grumiplucite (Bi2HgS4): theory against experiment

### Density
| source | value | notes |
|---|---|---|
| HSE06 | 6.673 g/cm³ | calculated |
| r2SCAN | 6.75 g/cm³ | calculated |
| r2SCAN+D4 | 6.93 g/cm³ | calculated |
| r2SCAN+rVV10 | 6.99 g/cm³ | calculated |
| measured | 7.02 g/cm³ | grumiplucite, calculated from X-ray cell |
| measured | 7 g/cm³ | grumiplucite, calculated from X-ray cell |

### Volume
| source | value | notes |
|---|---|---|
| PBEsol | 24.8 Å³/atom | calculated |
| r2SCAN+D4 | 25.57 Å³/atom | calculated |
| PET-OMat-S+D3(BJ) (machine-learned potential) | 24.91 Å³/atom | calculated |
| r2SCAN | 26.24 Å³/atom | calculated |
| the RPA on the volume (on PBEsol's orbitals) | 25.29 Å³/atom | calculated |
| r2SCAN+rVV10 | 25.34 Å³/atom | calculated |
| HSE06 | 26.55 Å³/atom | calculated |
| MACE-MPA-0 (machine-learned potential) | 27.1 Å³/atom | calculated |
| measured | 25.32 Å³/atom | diffraction |

### Band gap
| source | value | notes |
|---|---|---|
| r2SCAN | 1.50 eV | calculated |
| DD-RSH-CAM with spin-orbit coupling | 1.43 eV | calculated |
| WC | 1.26 eV | calculated |
| TPSS | 1.49 eV | calculated |
| r2SCAN50 | 4.17 eV | calculated |
| mBEEF | 1.55 eV | calculated |
| PBEsol | 0.91 eV | calculated |
| LMBJ | 2.08 eV | calculated |
| r2SCAN+D4 | 1.38 eV | calculated |
| DD-r2SCANH with spin-orbit coupling | 1.43 eV | calculated |
| HSE06 | 1.76 eV | calculated |
| r2SCAN+rVV10 | 1.29 eV | calculated |
| optB88-vdW | 1.22 eV | calculated |
| HSE06 with spin-orbit coupling | 1.35 eV | calculated |
| measured | 1.41 eV | powder, diffuse reflectance |